Computed values

At the SCAN+rVV10 level, rhombohedral As2O3 [R3m] shows a volume of 18 Å³/atom. When As2O3 (P21/c) is measured, the volume is 15.41 Å³/atom (diffraction).
According to EAM (force field), PdAu [R-3m] has a volume of 16 Å³/atom.
According to MACE-MPA-0 (machine-learned potential), FeIr4In3 [P4/mmm] (-2.4% biaxial strain in the (001) plane) has a volume of 16 Å³/atom.
According to PBEsol, tetragonal LaVO4 [I41/amd] (-1% uniaxial strain along [100]) has a volume of 15 Å³/atom. Measurements on unstrained LaVO4 (P21/c) find a volume of 13.90 Å³/atom (293 K, diffraction).
According to PBEsol, tetragonal ScTiPd6 [P4/mmm] (-2% biaxial strain in the (001) plane) has a volume of 15 Å³/atom.
At the PBEsol level, rhombohedral NiB4 [R-3m] (+0.8% biaxial strain in the (0001) plane) shows a volume of 7 Å³/atom.
According to Tersoff (force field), monoclinic Si3Ge4 [C2/m] (at 4 GPa) has a volume of 21 Å³/atom.
According to MACE-MPA-0 (machine-learned potential), Co5Al4 [I4/mmm] (-3% biaxial strain in the (001) plane) has a volume of 12 Å³/atom.
At the HSE06 level, rhombohedral MgCdHg2Se4 [R3m] shows a volume of 29 Å³/atom.
According to r2SCAN, hexagonal Pd3Fe [P63/mmc] has a volume of 14 Å³/atom.
At the r2SCAN0 level, cubic LiNbRuSi [F-43m] shows a volume of 13 Å³/atom.
At the EAM (force field) level, orthorhombic Ti2Fe7 [Fmmm] shows a volume of 13 Å³/atom.
According to optPBE-vdW, monoclinic Y4Pb3Si5 [C2] has a volume of 25 Å³/atom.
At the r2SCAN level, tetragonal Ba3In2O6 [I4/mmm] shows a volume of 17 Å³/atom. When it is measured, the volume is 17.29 Å³/atom (diffraction).
At the HSE06 level, rhombohedral MgCdMn2Te4 [R3m] (remark: not the ground state) shows a volume of 34 Å³/atom.
At the SevenNet-0 (machine-learned potential) level, tetragonal CrZrNbN3 [I4mm] shows a volume of 11 Å³/atom.
According to r2SCAN, rhombohedral InBAs2 [R3m] has a volume of 21 Å³/atom.
At the PBEsol level, RbTiBr3 [P63/mmc] shows a volume of 29 Å³/atom.
According to PET-OMAD-S (machine-learned potential), 2H-AgAlO2 (+1.2% biaxial strain in the (11-20) plane) has a volume of 11 Å³/atom. Measurements on unstrained AgAlO2 (P63/mmc) find a volume of 11.09 Å³/atom (diffraction).
According to r2SCAN, trigonal GaB2N2P [P3m1] has a volume of 10 Å³/atom.
At the r2SCAN level, Lu6ZnIn2 [P-62m] shows a volume of 26 Å³/atom.
At the vdW-DF-C09 level, orthorhombic Ga2TaSbO8 [Cmmm] (at 6 GPa) shows a volume of 11 Å³/atom.
According to SevenNet-0 (machine-learned potential), rhombohedral MnZn7 [R-3m] has a volume of 14 Å³/atom.
According to r2SCAN, rock-salt InP (-1.5% biaxial strain in the (001) plane) has a volume of 20 Å³/atom. In experiments on unstrained InP (F-43m), the volume is 25.03 Å³/atom (diffraction).